Computed values

## BeCu2SiS4 (Amm2, No. 38)
rMS-RPBEl results
remark: doubtful: it includes the strain energy of another functional's geometry
formation enthalpy: -0.4 eV per atom

## beta-Sn (I41/amd)
PBEsol results
average DOS within approximately ±0.4 eV of the Fermi level: 0.471 states/eV per atom

## AgAlGaS3Br (Cm, No. 8), superlattice with 1/1 periodicity
HSE06 results
electron effective mass: 0.25 m_e

## PbSeS (P4/nbm, No. 125), superlattice with 2/2 periodicity
rev-vdW-DF2 results
average DOS within approximately ±0.4 eV of the Fermi level: 0.075 states/eV per atom

## FeCoC (P2/m), 1 + 1 superlattice
PBEsol results
mass density: 7.882 g cm⁻³
mean distance to the closest neighbouring atom: 1.884 Å
lattice constant a: 4.299 Å
b: 2.827 Å
c: 4.396 Å
conventional unit-cell parameter β: 90.70 °

## MoWIrPt5 (Cm, No. 8), superlattice with 2/2 periodicity
r2SCAN results
calculated Eg: 0.0 eV

## Be8CoIrAl2 (P-4m2, No. 115), superlattice with 1/1 periodicity
PBEsol results
aggregate shear-wave velocity VS: 5.412 km/s
elastic-constant Debye temperature TD: 847.7 K

## ScAlO3 (Pm-3m, No. 221)
MS2 results
electron effective mass: 0.62 m_e

## LaSCl (P4/nmm, No. 129)
r2SCAN results
average volume per atom: 24 Å³/atom
experimental value: LaSCl (Pbcm): volume = 28.01 Å³/atom (diffraction)

## BaCaPt4Bi2Sb2 (Pm), 1 + 1 superlattice
mBEEF results
average DOS within approximately ±0.4 eV of the Fermi level: 0.478 states/eV per atom

## B19 TiAu martensite
PBEsol results
formation enthalpy: -0.4 eV per atom

## Ag5Pd5Sn2 (Pmmm, No. 47), superlattice with 1/1 periodicity
PBEsol results
formation enthalpy: -0.2 eV per atom

## Cd2TeSSe4 (C2/m, No. 12), superlattice with 2/2 periodicity
revTPSS results
remark: doubtful: it includes the strain energy of another functional's geometry
formation enthalpy: -0.1 eV per atom

## UCo2Ni2Sn (Imm2, No. 44), superlattice with 1/1 periodicity
PBEsol results
mass density: 12.03 g cm⁻³
mean distance to the closest neighbouring atom: 2.543 Å
lattice constant a: 4.795 Å
b: 4.946 Å
c: 6.893 Å
mean bond length at the Co site for 6-fold coordination: 2.448 Å

## Hf2Sc2IrNi2Zn (R3m, No. 160), superlattice with 4/4 periodicity
PBEsol results
formation enthalpy: -0.6 eV per atom

## Mo3WTe2S2Se4 (Pm, No. 6), superlattice with 2/2 periodicity
MACE-MPA-0+D3(BJ) (machine-learned potential) results
VRH shear modulus G: 32.20 GPa
Hill Young's modulus EH: 80.79 GPa
highest zone-center phonon frequency of the computed cell: 411.4 1/cm
Poisson's ratio νH in the Hill approximation: 0.255

## YPtPdIn (P63mc, No. 186)
TPSS results
remark: doubtful: it includes the strain energy of another functional's geometry
formation enthalpy: -0.9 eV per atom

## HfGeO4 (I41/amd, No. 141)
MACE-MPA-0 (machine-learned potential) results
elastic stiffness c44: 74.18 GPa
highest zone-center phonon frequency of the computed cell: 867.2 1/cm
Poisson's ratio νH in the Hill approximation: 0.329
longitudinal wave velocity of the polycrystalline aggregate: 6.399 km/s
aggregate shear-wave velocity VS: 3.232 km/s
elastic-constant Debye temperature TD: 473.1 K

## PtCoO2 (R-3m)
HSE06 results
average DOS within approximately ±0.4 eV of the Fermi level: 0.062 states/eV per atom

## Hg2Mg4S2Te3Se (Cm, No. 8)
HSE06 results
mean bond length at the Hg site for 4-fold coordination: 2.747 Å

## CaMg2S3 (P-3m1, No. 164)
r2SCAN results
calculated Eg: 3.3 eV

## YNi2SiGe (P4/nmm, No. 129), superlattice with 1/1 periodicity
r2SCAN results
formation enthalpy: -0.8 eV per atom

## Ti4GaCuZn6 (P2/c, No. 13), superlattice with 2/2 periodicity
HSE06 results
calculated Eg: 0.0 eV

## Cu5Pt5InPb (Pmm2, No. 25), superlattice with 2/2 periodicity
PBEsol results
average volume per atom: 15 Å³/atom